rev-vdW-DF2 run on rhombohedral MgGeSn2O6 in R3 finished: heat of formation = -1.85 eV per atom
HSE06@PBE run on rhombohedral AlInO3 in R32, ε_biax = +1% in the (0001) plane, all other strains zero finished: calculated band gap E_g = 3.98 eV
MACE-MPA-0 (machine-learned potential) run on tetragonal Cu3YBa2O8 in P4/mmm finished: cell volume per atom = 12.9 Å^3/atom
HSE06@PBE run on orthorhombic Ga6NP5 in C222, +1.2% equibiaxial strain in (001) finished: calculated band gap E_g = 1.43 eV
r²SCAN run on cubic AlRhMnTa in F-43m (remark: doubtful: it includes the strain energy of another functional's geometry) finished: heat of formation = -0.54 eV per atom
HSE06@PBE run on trigonal Cd2CaP2 in P-3m1 finished: calculated minimum direct band gap = 1.693 eV; vs observed: band gap 1.58 eV (powder, photoluminescence)
HSE run on SrTiO2Se in Pmm2, at 5 GPa finished: calculated minimum direct band gap = 2.257 eV
GGA-PBEsol run on tetragonal RuSrBaO4 in I4mm, ε_biax = -4.5% in the (001) plane, all other strains zero finished: DOS near E_F (about ±0.2 eV) = 0.383 states/eV per atom, strain energy = 79.41 meV atom⁻¹, mean in-plane normal stress in the tension-positive convention = -22.92 GPa